First-principles data

6H-perovskite Ba3O9Ru2Tm by DFT (r2SCAN) => in-plane (ab) hole effective mass 2.9 m_e
C15H11FO [P-1, No. 2] by r²SCAN+rVV10 => hole mass 15° off the (010) normal 3.8 m_e, hole effective mass at 13° from [11−1] 7.8 m_e
C3In3Mo2Ti4 [C2/c, No. 15] by DFT (r2SCAN) => atomic volume 14.7 Å³/atom
C3H3N5O4 [P21/c] by r²SCAN+rVV10 => conduction-band effective mass 26° off the bc-plane normal 6.1 m_e, effective electron mass in the b direction 9.5 m_e, electron effective mass me* at 2° to [10−1] 13 m_e
BFH2Mg3O5 [Pm, No. 6] by DFT (r2SCAN) => atomic volume 9.0 Å³/atom
K3NaO8Tc2 [C2/m, No. 12] by DFT (r2SCAN) => mh* along b 3.3 m_e, hole mass along the a-axis 4.0 m_e
C6Ta5Zr [C2/m, No. 12] by DFT (r2SCAN) => ε2 at 3 eV excluding the intraband (Drude) term 5.6, ε2 at 5 eV excluding the intraband (Drude) term 16
Mg2PdSi [P63/mmc] by DFT (r2SCAN) => dip position in the reflection spectrum 410 nm, reflectivity at the dip 47 %
Ni2Te [P-3m1] by r²SCAN+rVV10 => spectral width of the hyperbolic regime 0.10 eV, average interband dielectric loss factor ε″ over the 800–2500 nm band 29
Ba2CaH6O16P4 [P21/c, No. 14] by DFT (r2SCAN) => effective electron mass in the b direction 0.48 m_e, electron effective mass me* at 3° to [10−1] 0.49 m_e, conduction-band effective mass 25° off the bc-plane normal 0.53 m_e
ordered Cd0.25Zn0.75Se [P-43m, No. 215] by hybrid DFT (HSE06) => computed band gap 2.10 eV; vs observed: Cd0.25Zn0.75Se (alloy, F-43m): band gap 2.46 eV (film, 15 K, photoluminescence)
PSc4Se3 [I4/mmm, No. 139] by DFT (r2SCAN) => ρλ along the worst axis 48.7 ×10⁻¹⁶ Ω m²